Computed values

| Crystal | Symmetry | System | Theory | Remark | Result | measured |
|---|---|---|---|---|---|---|
| Cd2 Se1 Te1(11-20) slab | R3m | d_slab = 6.7 Å | DFT-PBEsol | - | surface energy per unit area 0.31 J m⁻² | - |
| TiO2-II(100) slab | Pbcn | d_slab = 9.1 Å | DFT-PBE | - | E_vac − E_VBM 7.75 eV | TiO2 (phase not stated): ionisation energy = 7.3 eV |
| CaF2-type CoSi2 | - | neutral Co monovacancy, 24-atom simulation cell | DFT-PBEsol | - | avg. 1NN radial relaxation around the defect (+ outward, − inward) -0.019 Å; largest displacement magnitude among host-lattice atoms 0.019 Å | - |
| Rb2PbCl6 | Fm-3m | neutral Rb vacancy, 36-atom cell | DFT-PBEsol | - | computed largest energy gap near the Fermi level 1.127 eV; computed energy gap between occupied and unoccupied states 0.000 eV | - |
| AuCd-type MoIr(100) slab | - | d_slab = 11.1 Å | DFT-PBEsol | - | work function Φ 5.00 eV | - |
| Mo1 W1(001) slab | Pmmm | d_slab = 15.6 Å | DFT-PBE | - | work function Φ 4.64 eV | - |
| Pd | - | - | DFT-PBE | - | density of electronic states g(E) within roughly 0.2 eV on either side of the Fermi level 2.223 states/eV per atom; mean Fermi velocity ⟨vF⟩ 2.763 10⁵ m/s | - |
| Sb4S3Se3 | Pm | neutral Sb vacancy (next to 3 S and 3 Se), 40-atom cell, from the pure elements | rev-vdW-DF2 | - | defect formation enthalpy ΔHf 2.44 eV | - |
| AgCuAl2 | Pmm2 | In substituting for Ag, 25% In | DFT-r2SCAN | - | density of electronic states g(E) within roughly 0.4 eV on either side of the Fermi level 0.308 states/eV per atom | - |
| calcite-type MnCO3 | - | neutral native O interstitial, 40 atoms per supercell, pure elements as reference | r²SCAN+rVV10 | doubtful: it includes the strain energy of another functional's geometry | defect formation enthalpy ΔHf 2.45 eV | - |
| CuAl2-type CrSb2 | I4/mcm | - | DFT-PBE | - | magnetic moment per atom 0.69 μ_B/atom | saturation moment per atom = 0.4 μB (saturation moment) |
| Ge4STe2Se | Pm | - | rVV10 | - | D_calc 5.031 g/cc; average nearest-neighbor distance 2.609 Å; lattice parameter a 4.613 Å; unit-cell parameter b 4.061 Å; c-axis lattice parameter 11.57 Å; conventional-cell β 90.73 degrees | - |
| HfSnGe2O8 | C222 | neutral Ge vacancy, 36-atom cell, from the pure elements | DFT-PBE | - | defect formation enthalpy ΔHf 10.29 eV | - |
| WMo3S6Se2 | Pm | - | DFT-PBE | - | computed largest energy gap near the Fermi level 0.745 eV; computed energy gap between occupied and unoccupied states 0.745 eV | - |
| NiCu | - | (100) film, about 8 Å thick ({111} on the underlying cubic axes) | WC | - | density of electronic states g(E) within roughly 0.2 eV on either side of the Fermi level 1.171 states/eV per atom; DOS spin polarization near EF -52.95 %; highest spin moment of any atom 0.314 μ_B | - |
| Bi1 Na1 S1 Se1(100) slab | Pmn21 | d_slab = 6.3 Å | DFT-PBE | - | E_vac − E_CBM 3.35 eV | - |
| Sn4S7Se | R3m | As substituting for S (site 2 of 3), 7.14% As | WC | - | computed largest energy gap near the Fermi level 0.278 eV; computed energy gap between occupied and unoccupied states 0.000 eV | - |
| 3C-SiC | - | substitutional P impurity at the Si site, 1 out of 16 | DFT (LDA) | - | computed largest energy gap near the Fermi level 1.400 eV; computed energy gap between occupied and unoccupied states 0.000 eV | undoped SiC (F-43m): band gap = 2.3 eV |
| Al2 C1 Te1(11-20) slab | R3m | d_slab = 5.5 Å | HSE06@PBE | - | computed direct band gap 0.934 eV | - |
| InGa2Al2P5 | Pm | - | GFN1-xTB (tight binding) | - | G_Hill 32.64 GPa; modulus of elasticity (Hill average) 84.85 GPa; highest zone-center phonon frequency of the computed cell 393.7 1/cm; excess enthalpy over a mechanical mixture of Cm Ga3Al2P5 and Cm In3Al2P5 -58.53 meV atom⁻¹; Voigt-Reuss-Hill Poisson ratio ν_VRH 0.300; empirical Vickers hardness estimate 4.929 GPa | - |
| La1 Sb2 | Cmce | - | DFT-PBEsol | doubtful | density of electronic states g(E) within roughly 0.4 eV on either side of the Fermi level 0.386 states/eV per atom | - |
| Ge2 S1 Te1(010) slab | Cm | d_slab = 12.1 Å | revPBE | - | computed direct band gap 1.061 eV | - |
| Hf2 S4 Se2 Zr1 | C2/m | - | DFT (LDA) | - | computed largest energy gap near the Fermi level 0.426 eV; computed energy gap between occupied and unoccupied states 0.426 eV | - |
| Bi1 Sb1 Se1 Te2 | C2/m | free-standing 2D crystal, 1 ML | PBE+D3(BJ) | - | average electron effective mass 0.10 m₀ | - |